DFT results

Task: estimate the DFT (PBEsol) result for rhombohedral CaSc<sub>2</sub>ZrO<sub>6</sub> (R3).
Answer: cell volume per atom 12.3 Å3/atom

Q: What does PET-MAD-S 1.6 (machine-learned potential) give for CsLi2As (R-3m)?
A: The cell volume per atom is 27.3 Å3/atom.

Task: estimate the r2SCAN+D3(BJ)-ATM result for orthorhombic BaSrMgAs<sub>2</sub> (Cmc2<sub>1</sub>).
Answer: cell volume per atom 30.1 Å3/atom

Measurements on Ba2LaRuO6 (P-1) find a volume of 15.59 Å³/atom (diffraction).
Task: estimate the PET-OMat-S (machine-learned potential) result for Ba2LaRuO6 (P-1) (remark: not the ground state).
Answer: cell volume per atom 16.1 Å3/atom

Q: What does hybrid DFT (HSE06) give for orthorhombic Sr<sub>2</sub>MgCu (Cmmm)?
A: The cell volume per atom is 32.4 Å3/atom.

Q: What does hybrid DFT (HSE06) give for rhombohedral Pb<sub>3</sub>ZnS<sub>2</sub>Se<sub>2</sub> (R3m)?
A: The cell volume per atom is 26.1 Å3/atom.

Task: estimate the DFT-LDA result for orthorhombic WNi<sub>2</sub> (Immm).
Answer: cell volume per atom 11.7 Å3/atom

Task: estimate the rVV10 result for orthorhombic AgNCO (Cmcm) (+1.6% biaxial strain in the (010) plane).
Answer: cell volume per atom 15.6 Å3/atom